DFT results

Calculations on ZrVN$_2$ in P4/mmm, no. 123 with MACE-MPA-0 (machine-learned potential) (remark: without LO-TO splitting) yield a top optical phonon of 481 cm-1.
Calculations on Hf3N2O3 in Cmcm (+2.25% uniaxial strain along [001]) with rev-vdW-DF2 yield a mean electron mass of 0.90 m_e.
With PBEsol, we obtain for zinc-blende ZnSe (-2.4% uniaxial strain along [110]) a volume of 22.2 Å³/atom. Experimentally, unstrained ZnSe (F-43m) has a volume of 22.76 Å³/atom (diffraction).
Calculations on Cd$_2$SeTe in P3m1, no. 156 (at 2 GPa) with HSE06@PBE yield a calculated band gap of 1.06 eV.
With PBE, we obtain for Tm4Pr2Co2Sn in Immm an energy of formation of -0.29 eV/atom.
Calculations on Zr$_4$PtZn in C2/m, no. 12 with PET-OMat-S (machine-learned potential) (remark: without LO-TO splitting) yield a top optical phonon of 213 cm-1.
With HSE06, we obtain for TiSiO4 in F-43m (on the lattice of GeSiO4) a calculated band gap of 6.44 eV.
Calculations on cubic Ba$_2$BiTaO$_6$ (-0.75% uniaxial strain along [001]) with LDA yield a calculated band gap of 2.53 eV. As measured, Ba2BiTaO6 (R-3) has a band gap of 3.2 eV (film, 40 nm, optical absorption).
Calculations on Pb$_2$HfZrO$_6$ in Pmm2, no. 25 with PBE (remark: doubtful) yield a hole mass (harmonic mean over directions) of 0.611 m_e.
With PBEsol, we obtain for Ba$_2$TiPbO$_6$ in Amm2, no. 38 (+2.4% biaxial strain in the (100) plane) a calculated smallest direct gap of 1.484 eV.
Calculations on 2H-SiGe (-1% uniaxial strain along [1-100]) with Tersoff (force field) (remark: without LO-TO splitting) yield a top optical phonon of 454 cm-1. As measured, Si0.5Ge0.5 (diamond-type random alloy, Fd-3m) has a highest zone-centre phonon of 490 cm⁻¹ (film, 300 K, Raman scattering).
Calculations on LaNiSn in Pnma with PBE yield a largest spin moment on one atom of 0.000 μB.